Calculated properties

CAM-B3LYP run on C20H17N3O3 in P1, at 0.5 gigapascals finished: theoretical smallest direct gap = 6.933 eV
GW (G0W0 from HSE06) run on Ag4C4N4STe3 in Pm, (001) in-plane biaxial strain of +1.5% finished: theoretical smallest direct gap = 3.275 eV, median energy of the optical transitions = 7.140 eV
HSE06+D3 run on C14H10N4O4 in P-1 finished: theoretical smallest direct gap = 4.282 eV
hybrid DFT (HSE06) run on KLuTe4 in P4/nbm finished: theoretical smallest direct gap = 1.469 eV
hybrid DFT (HSE06) run on BaCaO6Ti2 in Pmm2, (100) in-plane biaxial strain of +1.2% finished: theoretical smallest direct gap = 4.179 eV
B3PW91 run on MgO8P2Sn in C2/m, (010) in-plane biaxial strain of +0.5% finished: theoretical smallest direct gap = 5.212 eV
hybrid DFT (HSE06) run on Cs2O8SrTe2 in R-3m, lattice fixed to that of Cs2SrSe2O8 finished: theoretical smallest direct gap = 4.862 eV
rSCAN run on Al3O14SbSi2Sr3 in P321, (0001) in-plane biaxial strain of -1.5% finished: theoretical smallest direct gap = 5.003 eV
rVV10 run on C8H6N2O2S4 in P-1, at 1.5 gigapascals finished: theoretical smallest direct gap = 0.943 eV
hybrid DFT (HSE06) run on Mn6Te5S in R3 finished: theoretical smallest direct gap = 1.676 eV, largest spin moment on one atom = 4.544 μB
DD-PBE0 run on C6H8N8O8 in C2/m, at 1.5 gigapascals finished: theoretical smallest direct gap = 2.845 eV
hybrid DFT (HSE06) run on Sr5PbSe6 in P-31m finished: theoretical smallest direct gap = 3.240 eV, hole mass (harmonic mean over directions) = 0.569 m_e
DD-PBE0 run on HgMg2Se4Zn in Cm, +1% [100] uniaxial strain finished: theoretical smallest direct gap = 1.904 eV
revPBE0 run on β-cristobalite SiO2 in I-42d, +4.5% shear strain between [100] and [001] finished: theoretical smallest direct gap = 8.405 eV, energy relative to the unstrained cell = 2.953 meV/atom, shear stress = 1.583 GPa; vs observed: unstrained SiO2 (P42/mnm): optical gap = 8.75 eV (single crystal, 290 K, optical absorption threshold)
hybrid DFT (HSE06) run on CaO6Pd2Sr in Amm2, -1.6% [010] uniaxial strain finished: theoretical smallest direct gap = 2.198 eV
r2SCAN0 run on silver gallium telluride in I-42d, (001) in-plane biaxial strain of +1.5% finished: theoretical smallest direct gap = 1.980 eV; vs observed: unstrained AgGaTe2 (chalcopyrite, I-42d): band gap = 1.32 eV (direct)
hybrid DFT (HSE06) run on barium zirconate in I4/mcm, sheared by +6.75% between the [100] and [001] axes finished: theoretical smallest direct gap = 4.576 eV, median energy of the optical transitions = 9.861 eV; vs observed: unstrained BaZrO3 (cubic perovskite, Pm-3m): smallest direct gap = 5.3 eV (Gamma-Gamma)
HSE06+D3 run on C30H20 in P-1, at 1 gigapascals finished: theoretical smallest direct gap = 2.113 eV
OFR2 run on RbSe2Yb in R-3m, (0001) in-plane biaxial strain of +0.5% (remark: 4f levels left out) finished: theoretical smallest direct gap = 2.929 eV
hybrid DFT (HSE06) run on N2NbO4Sr2Ta in P4cc, at 2.5 gigapascals finished: theoretical smallest direct gap = 2.694 eV
r2SCAN+D3(BJ) run on ZrPt2S2Se4 in Cm finished: theoretical smallest direct gap = 0.953 eV
RS-DDH run on CI4 in C2/c, at 8 GPa finished: theoretical smallest direct gap = 1.593 eV
DFT-LDA run on C10H15N3O8 in P1, at 2 GPa finished: theoretical smallest direct gap = 4.133 eV
HSE06+D3 run on Ca2Cl6Pb in P-31m, (0001) in-plane biaxial strain of +0.75% finished: theoretical smallest direct gap = 5.075 eV, energy relative to the unstrained cell = 0.423 meV/atom, mean in-plane stress, positive in tension = 0.378 GPa
DFT (r2SCAN) run on Al3GaIn3P7 in R3m, (0001) in-plane biaxial strain of +2% finished: theoretical smallest direct gap = 1.315 eV
HSE06+D3 run on Br2GeLa2 in R-3m finished: theoretical smallest direct gap = 0.918 eV, hole mass (harmonic mean over directions) = 0.750 m_e
DD-r2SCANH run on Ag2C2CdO6 in P-3 finished: theoretical smallest direct gap = 5.460 eV
hybrid DFT (HSE06) run on Cs2HgRb2Sb2 in R-3m, +2% (0001) biaxial strain, out-of-plane dimension fixed finished: theoretical smallest direct gap = 1.347 eV, hole mass (harmonic mean over directions) = 1.282 m_e, energy relative to the unstrained cell = 3.035 meV/atom, mean in-plane stress, positive in tension = 0.438 GPa
DFT (r2SCAN) run on HfO8Ti2Zr in P422 finished: theoretical smallest direct gap = 3.448 eV
DFT (r2SCAN) run on K4NiPdS4 in C2/m, -2.4% biaxial strain in the (001) plane finished: theoretical smallest direct gap = 1.323 eV
LAK run on Mn4Si7 in P-4c2, +0.8% uniaxial strain along [001] finished: theoretical smallest direct gap = 1.095 eV; vs observed: Mn4Si7 (P-4c2): smallest direct gap = 0.9 eV (film, optical absorption)
hybrid DFT (HSE06) run on BaMgSeSO8 in R3, at 2.5 GPa finished: theoretical smallest direct gap = 6.620 eV